DFT results

C13H8N2O5 (space group P-1) by r²SCAN -> r²SCAN bandgap excluding SOC 2.67 eV
C₁₇H₁₉MnO₂ (space group P1̄) by r²SCAN -> r²SCAN bandgap excluding SOC 2.80 eV
Cs3Sr2Br7 (space group I4/mmm) by r²SCAN -> r²SCAN bandgap excluding SOC 4.96 eV
Ag₂HgGeTe₃S (space group Cm) by r²SCAN -> r²SCAN bandgap excluding SOC 0.36 eV
Cs2CeSe2I2 (space group I4/mmm) by r²SCAN -> r²SCAN bandgap excluding SOC 0.34 eV
C₄H₂N₃S₂ (space group P1̄) by r²SCAN -> r²SCAN bandgap excluding SOC 0.61 eV
Na2InF5 (space group Cmcm) by r²SCAN -> r²SCAN bandgap excluding SOC 5.63 eV
CuScS₂ (space group P3m1) by r²SCAN -> r²SCAN bandgap excluding SOC 1.08 eV [measured: band gap = 1.8 eV (optical absorption)]
C₁₂H₉ClN₂O₄ (space group P1̄) by r²SCAN -> r²SCAN bandgap excluding SOC 2.79 eV
FrKH₂ (space group R3̄m) by r²SCAN -> r²SCAN bandgap excluding SOC 2.54 eV
K2GeSeS2 (space group C2/m) by r²SCAN -> r²SCAN bandgap excluding SOC 2.16 eV
Bi₁₄MoO₂₄ (space group I4/m) by r²SCAN -> r²SCAN bandgap excluding SOC 0.27 eV
SnGe₆Se₈ (space group R3̄) by r²SCAN -> r²SCAN bandgap excluding SOC 0.60 eV
Cs2Mg(SCN)4·2H2O (space group C2/c) by r²SCAN -> r²SCAN bandgap excluding SOC 4.32 eV
barium tin tetrafluoride (BaSnF₄) (space group Amm2) by r²SCAN -> r²SCAN bandgap excluding SOC 3.51 eV
C₁₅H₁₇N₃O₃S (space group P1̄) by r²SCAN -> r²SCAN bandgap excluding SOC 2.09 eV
Ca₂AuP (space group Fm3̄m) by r²SCAN -> r²SCAN bandgap excluding SOC 0.56 eV
NaBeN (space group Cmce) by r²SCAN -> r²SCAN bandgap excluding SOC 1.71 eV
C₆H₆BrNO₂ (space group P2₁/c) by r²SCAN -> r²SCAN bandgap excluding SOC 2.48 eV
K₂Mg₃GeAs₄ (space group C222) by r²SCAN -> r²SCAN bandgap excluding SOC 0.78 eV
Ca2TiO4 (space group P21/c) by r²SCAN -> r²SCAN bandgap excluding SOC 4.75 eV
C₂₈H₂₈Cu₂I₂N₆S₂ (space group P1̄) by r²SCAN -> r²SCAN bandgap excluding SOC 1.45 eV
CuPdSbS3 (space group P212121) by r²SCAN -> r²SCAN bandgap excluding SOC 0.70 eV
Y₂ZnO₄ (space group C2/m) by r²SCAN -> r²SCAN bandgap excluding SOC 3.54 eV